Calculated properties

TaGe2, (0001) film, about 9 Å thick, with Si for the outermost Ge / DFT-PBEsol / ⟨d_NN⟩ 2.586 angstrom / thickness excluding van der Waals radii 6.901 angstrom / minimum distance d_min from a substitution site to any atom in the rest of the slab 2.684 angstrom
ordered Zr₀.₅Ti₀.₅O₂ (Pmc2₁), Cl substitutional on O (next to 1 Ti and 2 Zr), 1 in every 16 substituted / DFT-PBEsol / theoretical width of the largest electronic gap close to E_F 2.617 eV / theoretical energy gap between occupied and unoccupied states 0.118 eV; vs expt.: undoped Zr0.5Ti0.5O2 (alloy, Pbcn): band gap = 3.65 eV (diffuse reflectance at room temperature)
Ti₃HfCN₃ (R3m), (112̄0) slab, 7.7 Å thick / DFT-PBE / density of states within about 0.2 eV of the Fermi energy 0.397 states/eV per atom
InGaAlSb₃ (Imm2), (100) slab, 11.1 Å thick / r2SCAN+SOC (remark: doubtful: it includes the strain energy of another functional's geometry) / specific surface energy 0.53 J/m^2
ZrNb₂CN₂ (Immm), (010) slab, 9.0 Å thick / DFT (r2SCAN) (remark: doubtful: the k-mesh, or the interpolation on it, may be too coarse) / density of states within about 0.2 eV of the Fermi energy 0.420 states/eV per atom
Hf₂TiN₃ (P3̄m1), (101̄0) slab, 10.9 Å thick / PET-MAD-S 1.6 (machine-learned potential) / specific surface energy 2.81 J/m^2
Al₂NP (R3m), Ge substitutional on P, doped with 14.3% germanium / PBEsol+D3 / theoretical energy gap between occupied and unoccupied states 0.000 eV
α-quartz SiO₂, H substitutional on O, 1 in every 18 substituted / LAK / M_tot per cell 1 Bohr magnetons / max. atomic spin moment m_s 0.287 Bohr magnetons
pyrite-type SnO₂, (001) slab, 7.7 Å thick / MACE-MPA-0 (machine-learned potential) / specific surface energy 1.39 J/m^2
MoCrC₂ (P3̄m1) / DFT-PBE (remark: doubtful: it includes the strain energy of another functional's geometry) / enthalpy of formation 0.05 eV/atom
ordered K₀.₂₅Na₀.₇₅Ta₀.₅Nb₀.₅O₃ (P4̄m2) / SevenNet-l3i5+D3(BJ) (machine-learned potential) / volume per atom 12.7 A^3/atom
ordered MoSi₀.₅Ge₁.₅ (Pmc2₁), neutral Ge interstitial, 24-atom cell, chemical potentials of the pure elements / PET-MAD-S 1.6 (machine-learned potential) / E_f 5.25 eV